DFT results

DFT (PBEsol) run on ordered Ga0.625Al0.375P (space group R3m) finished: low-frequency dielectric constant = 11.8
DFT (PBEsol) run on molybdenum phosphide (Mo2P3) (space group P-6m2) finished: formation energy = -0.64 eV per atom
GAM run on Ru-Sn compound RuSn2 (space group I4/mcm) finished: V/N = 19.7 Å³/atom [expt.: volume = 19.37 Å³/atom (diffraction)]
TM run on monoclinic CaGe2O5, +2% (001) biaxial strain finished: calculated Eg (direct) = 2.792 eV